Calculated properties

SCAN gives Sc in #225 (remark: doubtful: it includes the strain energy of another functional's geometry) an energy relative to the hcp structure of 60.48 meV/atom.
GFN1-xTB (tight binding) predicts that omega-Nb in P6/mmm has a volume of 19.8 Å³ per atom. Experiment gives Nb (Im-3m) a volume of 18.56 Å³/atom (diffraction).
PET-OMat-S+D3(BJ) (machine-learned potential) gives BrF₃ in #36 (ε_[001] = +3%, uniaxial) (remark: doubtful: it relaxed to a cell whose proportions differ from the given one's by over 8%) a volume of 16.7 Å³ per atom. In the lab, unstrained BrF3 (Cmc21) shows a volume of 16.07 Å³/atom (diffraction).
PET-OMat-S (machine-learned potential) predicts that Mg₂TiB₆ in #65 has a volume of 9.2 Å³ per atom.
DFT (PBEsol) predicts that Cu₄In₃GaO₈ in #10 (ε_[100] = +1%, uniaxial) has an energy relative to the unstrained cell of 0.500 meV/atom and a uniaxial stress, positive in tension of 1.417 GPa.
DFT-LDA predicts that Y2ScGaN4 in R-3m (on the lattice of Y2ScInN4) has a mean distance to the nearest neighbour of 2.306 Å and a mean distance from the Ga site to its 6 nearest neighbours of 2.255 Å.
PBE+D3(BJ) gives AlPS₄ in #112 ((001) biaxial strain, ε = +3%) a lattice constant a of 5.861 Å, a lattice constant c of 8.318 Å, a density of 2.164 g/cm³, a mean distance to the nearest neighbour of 2.114 Å, a shortest distance from P to its first shell of neighbours of 2.080 Å and a longest distance from P to its first shell of neighbours of 2.080 Å.
r2SCAN+D3(BJ) predicts that HfZrSe3Te in P3m1 (-0.5% biaxial strain in the (0001) plane) has a lattice constant a of 3.795 Å, a lattice constant c of 12.71 Å, a density of 6.644 g/cm³, a mean distance to the nearest neighbour of 2.707 Å, a shortest distance from Se to its first shell of neighbours of 2.646 Å and a longest distance from Se to its first shell of neighbours of 2.693 Å.